Q: What does r2SCAN+rVV10 give for cubic HgSe2 (Pa-3)?
A: The E_f is -0.07 eV/atom.

Experiment gives GeO2 (P3121) a formation enthalpy of -550 kJ/mol (298 K, thermochemical tables).
Q: What does r²SCAN give for pyrite-type GeO2?
A: The E_f is -1.58 eV/atom.

Q: What does r2SCAN+rVV10 give for In2AsN (P3)?
A: The E_f is -0.16 eV/atom.

Q: What does r²SCAN give for tetragonal Zr2SnO2 (I4/mmm)?
A: The E_f is -2.35 eV/atom.

Task: estimate the r2SCAN+U result for tetragonal Mn2VO6 (P42/mnm).
Answer: E_f -2.07 eV/atom

Q: What does r2SCAN+U give for rhombohedral TiRuO3 (R3c)?
A: The E_f is -2.23 eV/atom.

Task: estimate the r²SCAN result for orthorhombic Cu2AuGe (Pmma).
Answer: E_f -0.01 eV/atom

Q: What does r²SCAN give for cubic TiMn7Co16Si8 (Fm-3m)?
A: The E_f is -0.52 eV/atom.

Q: What does r2SCAN+U give for monoclinic Sc2GaTiO5 (P21/m)?
A: The E_f is -3.04 eV/atom.

Measurements on NiS2 (Pa-3) find a formation enthalpy of -133.89 kJ/mol (298 K).
Task: estimate the r2SCAN+rVV10 result for orthorhombic NiS2 (Pnnm).
Answer: E_f -0.45 eV/atom

Q: What does r²SCAN give for tetragonal Sr2Fe3As2O2 (I4/mmm)?
A: The E_f is -1.39 eV/atom.

Task: estimate the r2SCAN+rVV10 result for rhombohedral Ni4AlPSe4 (R-3m).
Answer: E_f -0.44 eV/atom